1. Sc-Zr-Ir compound ScZrIr2 (P4/mmm, No. 123): MACE-MPA-0 (machine-learned potential) (remark: doubtful: it relaxed to a cell whose proportions differ from the given one's by over 8%) volume 17.5 Å³ per atom
2. AuBC4N4 (P-43m): GGA-PBEsol volume 17.9 Å³ per atom
3. Ti (Im-3m, No. 229): r²SCAN volume 17.2 Å³ per atom [expt.: volume = 17.68 Å³/atom (298 K, diffraction)]
4. Zr-Pt-Co-Zn compound ZrPtCoZn (I-4m2, No. 119): GGA-PBEsol net moment 0.24 μB per atom
5. AgCNS (Pnnm, No. 58), (001) in-plane biaxial strain of +1.5%, no out-of-plane cell relaxation: r²SCAN+D3(BJ)+SOC energy relative to the unstrained cell 1.646 meV/atom, mean in-plane stress, positive in tension 0.862 GPa
6. Cu2HgCl2Br2 (C2, No. 5): GFN1-xTB (tight binding) lowest optical phonon at the zone centre (negative if imaginary) 47.22 cm⁻¹
7. Rh-In-Sn compound Rh2In2Sn (P-3m1, No. 164), under biaxial strain of -3% in the (0001) plane: optB86b-vdW density of states within about 0.2 eV of the Fermi level 0.419 states/eV per atom, mean in-plane stress, positive in tension -5.661 GPa
8. KNaTeBr6 (P312, No. 149), +1% uniaxial strain parallel to [11-20]: r²SCAN volume 36.7 Å³ per atom
9. Au-Ag-Zn compound Au2AgZn (P4/mmm, No. 123): GGA-PBEsol elastic Debye temperature 180.5 K
10. o-P2O5: r²SCAN energy of formation -2.11 eV per atom [expt.: formation enthalpy = -3096 kJ/mol for P4O10 (orthorhombic, 298 K)]
11. zinc thallium fluoride (ZnTlF6) (P-1, No. 2): rVV10 (remark: doubtful: it relaxed to a cell whose proportions differ from the given one's by over 8%) energy of formation -1.79 eV per atom
12. vanadium silicide (V5Si) (R-3m, No. 166): r²SCAN bulk modulus 191 GPa